Computed values

Formula; Symmetry; Case; Theory; Remark; Result; observed
AlBNAs; R3m; -0.75% biaxial strain in the (0001) plane; PBE; -; lowest optical phonon at the zone centre (negative if imaginary) 157.2 cm⁻¹; -
TaW2; Fmmm; (001) biaxial strain, ε_∥ = +1.5%, ε_⊥ = 0; r2SCAN; -; lowest optical phonon at the zone centre (negative if imaginary) 120.1 cm⁻¹; -
wurtzite gallium arsenide; -; at 2 GPa; bond-order (force field); -; lowest optical phonon at the zone centre (negative if imaginary) 93.04 cm⁻¹; -
ilmenite-type lithium niobate; R-3; -; r2SCAN; -; lowest optical phonon at the zone centre (negative if imaginary) 173.7 cm⁻¹; -
Nb2Se5; Cmmm; -; SevenNet-l3i5 (machine-learned potential); -; lowest optical phonon at the zone centre (negative if imaginary) -71.57 cm⁻¹; -
CsLiTa2O6; Pmm2; -; SevenNet-0+D3(BJ) (machine-learned potential); doubtful: it relaxed to a cell whose proportions differ from the given one's by over 8%; lowest optical phonon at the zone centre (negative if imaginary) 72.40 cm⁻¹; -
HfZrN2F2; P-4m2; +3% uniaxial strain along [110], other dimensions held; PBEsol; -; "lowest optical phonon at the zone centre (negative if imaginary) 82.97 cm⁻¹; mean electronic relative permittivity 6.497"; -
GaAl4Sb5; R3m; -; r2SCAN+D3(BJ); -; lowest optical phonon at the zone centre (negative if imaginary) 36.96 cm⁻¹; -
YAgO2; P-6m2; initial structure: P-6m2; MACE-MPA-0 (machine-learned potential); -; lowest optical phonon at the zone centre (negative if imaginary) 63.67 cm⁻¹; -
NaNO2 (sodium nitrite); Imm2; +3% shear, axes [001] and [100]; PET-MAD-S 1.6 (machine-learned potential); -; lowest optical phonon at the zone centre (negative if imaginary) 126.6 cm⁻¹; -
KSrCO3F; P-6m2; +1.5% uniaxial deformation along [0001]; r2SCAN; -; "lowest optical phonon at the zone centre (negative if imaginary) 73.97 cm⁻¹; mean electronic relative permittivity 2.239; long-wavelength refractive index (mean over directions) 1.496; birefringence (extraordinary less ordinary index) -0.109"; unstrained KSrCO3F (P-6m2): size of the birefringence 0.1049 (at 1064 nm, refractive indices measured at five wavelengths)
GaAlPSb; Pmm2; -; PBE; -; lowest optical phonon at the zone centre (negative if imaginary) 91.84 cm⁻¹; -
NbPBr; P-6m2; -; LDA; -; lowest optical phonon at the zone centre (negative if imaginary) 32.71 cm⁻¹; -
Nb3Ru2Al7; Fmmm; -; PET-OMat-S (machine-learned potential); -; lowest optical phonon at the zone centre (negative if imaginary) 55.28 cm⁻¹; -
AlGaCO; R3m; at 20 GPa; PBEsol; -; lowest optical phonon at the zone centre (negative if imaginary) 141.3 cm⁻¹; -
MoSe2 (molybdenum diselenide); -; two-dimensional crystal, -0.5% uniaxial strain along the shortest lattice vector; Stillinger-Weber (force field); -; lowest optical phonon at the zone centre (negative if imaginary) 166.6 cm⁻¹; -
Ru2RhCo; P2/m; -; MACE-MPA-0 (machine-learned potential); -; lowest optical phonon at the zone centre (negative if imaginary) 80.06 cm⁻¹; -
LaPb2NbO6; Amm2; -; MACE-MPA-0+D3(BJ) (machine-learned potential); -; lowest optical phonon at the zone centre (negative if imaginary) 48.26 cm⁻¹; -
NbWVSi6; Fmm2; -; MACE-MPA-0 (machine-learned potential); -; lowest optical phonon at the zone centre (negative if imaginary) 133.6 cm⁻¹; -
Y3InC; Pm-3m; -1.2% biaxial strain in the (110) plane; PET-OMat-S (machine-learned potential); -; lowest optical phonon at the zone centre (negative if imaginary) 95.70 cm⁻¹; -
ZrHfSi2; Pm; -; MACE-MPA-0 (machine-learned potential); -; lowest optical phonon at the zone centre (negative if imaginary) 70.26 cm⁻¹; -
AlB2N3; P63mc; +0.5% biaxial strain in the (0001) plane; LDA; -; "lowest optical phonon at the zone centre (negative if imaginary) 123.2 cm⁻¹; mean electronic relative permittivity 4.834"; -
TaNbW2; Pmmm; -; PBEsol; -; lowest optical phonon at the zone centre (negative if imaginary) 146.1 cm⁻¹; -
Cd4Zn4S3Te5; P3m1; -; Stillinger-Weber (force field); -; lowest optical phonon at the zone centre (negative if imaginary) 23.80 cm⁻¹; -
HfSnSi2O8; I-4m2; (001) biaxial strain, ε = -2.4%; PBE; -; lowest optical phonon at the zone centre (negative if imaginary) 119.9 cm⁻¹; -
YScPb; I4/mmm; constrained to the YScGe lattice; PET-OMat-S (machine-learned potential); -; lowest optical phonon at the zone centre (negative if imaginary) 67.98 cm⁻¹; -
NaGa4; I4/mmm; -; PBE; -; lowest optical phonon at the zone centre (negative if imaginary) 32.51 cm⁻¹; -
Zn2PBr; P3m1; -; PBE+D3(BJ); -; lowest optical phonon at the zone centre (negative if imaginary) 45.99 cm⁻¹; -
Al3InAs4; P-43m; -; PBE; -; "lowest optical phonon at the zone centre (negative if imaginary) 69.29 cm⁻¹; birefringence (extraordinary less ordinary index) 0.000"; -
Zn2GeSnO6; R3; -; rigid-ion Morse (force field); -; lowest optical phonon at the zone centre (negative if imaginary) 139.2 cm⁻¹; -
fluorite zirconia; -; -; PET-OMAD-S (machine-learned potential); -; lowest optical phonon at the zone centre (negative if imaginary) 241.6 cm⁻¹; -
zinc-blende indium phosphide; -; (001) biaxial strain, ε = -1%; LDA; -; lowest optical phonon at the zone centre (negative if imaginary) 310.1 cm⁻¹; -